First-principles data

PET-MAD-S 1.6 (machine-learned potential) run on LaNi₂P₂ (space group I4/mmm) (remark: doubtful: it relaxed to a cell whose proportions differ from the given one's by over 8%) finished: lowest ω_opt(Γ) (< 0 if imaginary) = 112.8 cm⁻¹
PBE run on rocksalt SnTe finished: bulk modulus K = 43 GPa [expt.: bulk modulus 43.3 GPa (cubic, single crystal, 250 K, from single-crystal elastic constants)]
HSE06@PBE run on β-quartz SiO₂, +1.6% biaxial strain in the (11-20) plane, other dimensions held finished: theoretical band-gap energy = 7.20 eV [expt.: unstrained SiO2 (amorphous, fused silica): band gap 9.0 eV (298 K)]
PBE run on NbWSe₄ (space group P3̄m1) finished: DOS within ~0.4 eV of EF = 0.385 states/eV per atom
PBE run on CuMgO₂ (space group P4/mmm), on the lattice of CuMnO2 finished: average nearest-neighbor distance = 2.055 Å, average distance from the Mg site to its 4 nearest neighbors = 2.055 Å
PBE run on GaS, sheet, -0.5% uniaxial strain in its plane, at right angles to a shortest lattice vector (remark: without LO-TO splitting) finished: highest Γ-point phonon frequency = 359 cm⁻¹
PBEsol run on SnZnSSe, sheet, -1% uniaxial strain in its plane, at right angles to a shortest lattice vector (remark: doubtful) finished: E_vac − E_CBM = 4.71 eV
PBEsol run on ZrSSe, sheet, -1.6% biaxial strain in its plane finished: average nearest-neighbor distance = 2.578 Å, thickness d from the bottommost to the topmost atom = 3.081 Å, d_min(Zr–first shell) = 2.531 Å, d_max from Zr to its first coordination shell = 2.672 Å
PBEsol run on CdSn2O3 (space group C2/m), -2.4% uniaxial strain along [010] finished: CBM effective mass = 0.39 m0
PET-OMat-S (machine-learned potential) run on HfVN₂ (space group P6̄m2) finished: lowest ω_opt(Γ) (< 0 if imaginary) = 174.8 cm⁻¹
PBE run on Sc₂Ni₂Sn (space group P4/mbm) finished: cell volume per atom = 17.2 A^3/atom [expt.: volume 17.00 Å³/atom (diffraction)]
PBEsol run on Co₂TiAl₄ (space group Cm), -1.5% uniaxial strain along [001] finished: DOS within ~0.2 eV of EF = 0.683 states/eV per atom, elastic strain energy = 1.235 meV atom⁻¹, uniaxial stress (tension positive) = -1.666 GPa
HSE06 run on wurtzite MgO (space group P63mc) finished: theoretical band-gap energy = 5.00 eV [expt.: MgO (magnesia, Fm-3m): band gap 7.8 eV]
r²SCAN+rVV10 run on Hf₂Ta₃C₅ (space group R3̄m) (remark: doubtful: it includes the strain energy of another functional's geometry) finished: E_f = -0.96 eV per atom
PET-OMat-S (machine-learned potential) run on LaSi (space group Cmcm), on the lattice of YbSi finished: lowest ω_opt(Γ) (< 0 if imaginary) = 104.1 cm⁻¹
PBE run on Ge-III finished: theoretical smallest direct gap = 0.291 eV
AM05 run on VPbS₂ (space group P6₃/mmc), on the lattice of TaPbS2 (remark: doubtful) finished: DOS within ~0.2 eV of EF = 0.455 states/eV per atom
PBEsol run on AgAlSeS (space group I2₁2₁2₁), -1% biaxial strain in the (001) plane finished: cell volume per atom = 22.2 A^3/atom
mBJ run on Mg₂ZnO₃ (space group P3̄m1), +3% uniaxial strain along [0001], other dimensions held finished: hole effective mass mh* harmonically averaged over directions = 1.374 m0
CHGNet 0.3.0+D3(BJ) (machine-learned potential) run on AgBiS2 (space group R-3m), +1.2% uniaxial strain along [11-20] finished: lowest ω_opt(Γ) (< 0 if imaginary) = -43.16 cm⁻¹
SevenNet-l3i5 (machine-learned potential) run on ScAl₅WO₁₂ (space group P1) (remark: without LO-TO splitting) finished: highest Γ-point phonon frequency = 850 cm⁻¹
PET-OMat-S (machine-learned potential) run on AgF (space group Pm3̄m), +1% biaxial strain in the (001) plane (remark: without LO-TO splitting) finished: highest Γ-point phonon frequency = 120 cm⁻¹ [expt.: unstrained AgF (Fm-3m): zone-centre TO phonon 176 cm⁻¹ (low temperature)]
r²SCAN+rVV10 run on 1T-NbSe₂, -1.5% biaxial strain in the (0001) plane finished: lowest ω_opt(Γ) (< 0 if imaginary) = 152.8 cm⁻¹
PET-OMAD-S+D3(BJ) (machine-learned potential) run on TaVO₅ (space group Pmn2₁), +1.6% biaxial strain in the (010) plane, other dimensions held finished: elastic strain energy = 8.223 meV atom⁻¹, average in-plane stress (tensile positive) = 6.199 GPa